First-principles data

## ordered Mg0.5Zn0.5Se (R-3m)
WC results
formation energy: -0.9 eV per atom

## Sc3GeO (Pm-3m)
LDA results
Poisson's ratio (Hill average): 0.330
longitudinal speed of sound in a polycrystal: 6.258 km/s
transverse speed of sound in a polycrystal: 3.154 km/s
elastic Debye temperature: 423.5 K

## FeC2 (Pnnm), on the lattice of FeN2
PBEsol results
magnetic moment: 0.1 μB per atom

## Mg3Hf4Zr2 (P-1)
r²SCAN results
remark: without LO-TO splitting
highest zone-center phonon: 247 cm⁻¹

## Hf2Ir (I4/mmm)
HSE06 results
density of states within about 0.2 eV of the Fermi level: 0.332 states/eV per atom
mean Fermi velocity: 6.246 10⁵ m/s

## CaCu2C2 (Fddd)
PBEsol results
lowest optical phonon at the zone centre (negative if imaginary): 37.73 cm⁻¹

## Rb2MoCl4Br2 (I4/mmm), on the lattice of Cs2MoCl4Br2
r²SCAN results
largest spin moment on one atom: 1.511 μB

## Ag6As2O6SeS (R3)
r²SCAN results
lattice constant a: 8.808 Å
lattice constant c: 12.51 Å
density: 5.949 g/cm³
mean distance to the nearest neighbour: 1.927 Å

## Ca3PN3 (P4/mmm)
HSEsol results
volume: 15 Å³ per atom

## KSr2O6I (R-3), +1.5% biaxial strain in the (11-20) plane, other dimensions held
r²SCAN results
calculated smallest direct gap: 3.755 eV

## LiBiS2 (R-3m)
HSE06 results
calculated smallest direct gap: 2.030 eV

## ordered Mg0.25Zn0.75O (P-4m2), +3% biaxial strain in the (001) plane, other dimensions held
PET-OMat-S (machine-learned potential) results
energy relative to the unstrained cell: 17.36 meV/atom
mean in-plane stress, positive in tension: 7.062 GPa

## Sn3Ge2Si3 (P3m1), at 1 GPa
r²SCAN results
change in volume: -1.618 %

## Cu2Sn (Fm-3m)
PBEsol results
lowest optical phonon at the zone centre (negative if imaginary): 123.8 cm⁻¹

## ZrCu2Ga (Fm-3m)
r²SCAN results
density of states within about 0.2 eV of the Fermi level: 0.280 states/eV per atom
mean Fermi velocity: 7.941 10⁵ m/s
Drude plasma energy (mean over directions): 5.546 eV
resistivity times mean free path, ρλ (mean over directions): 12.40 10⁻¹⁶ Ω m²

## Ti3VO6 (R3)
r2SCAN+rVV10 results
formation energy: -3.1 eV per atom

## Ba2Se2S (Cmc21)
r²SCAN results
remark: doubtful
hole mass (harmonic mean over directions): 0.684 m_e

## A15 Nb3Ir
r²SCAN results
Poisson's ratio (Hill average): 0.296
longitudinal speed of sound in a polycrystal: 5.777 km/s
transverse speed of sound in a polycrystal: 3.109 km/s
elastic Debye temperature: 401.6 K
lab value: Debye temperature 377 K (calorimetric, specific heat)

## CsAlS2 (C2/c), +0.8% uniaxial strain along [010]
rev-vdW-DF2 results
energy relative to the unstrained cell: 0.122 meV/atom
uniaxial stress, positive in tension: 0.163 GPa

## Zn4SSe2Te (I-42m), -1% uniaxial strain along [001]
HSE06 results
calculated band gap: 2.3 eV

## ordered In0.2Al0.8P (R3m), +1% biaxial strain in the (0001) plane, other dimensions held
PBEsol results
energy relative to the unstrained cell: 2.569 meV/atom
mean in-plane stress, positive in tension: 1.922 GPa

## W2Nb2Si3Ge (Pm)
WC results
density of states within about 0.2 eV of the Fermi level: 0.476 states/eV per atom

## Hf4RhZn (P4/mmm)
TM results
formation energy: -0.4 eV per atom

## Hf2ZrAl (P4/mmm)
MACE-MPA-0 (machine-learned potential) results
remark: without LO-TO splitting
highest zone-center phonon: 205 cm⁻¹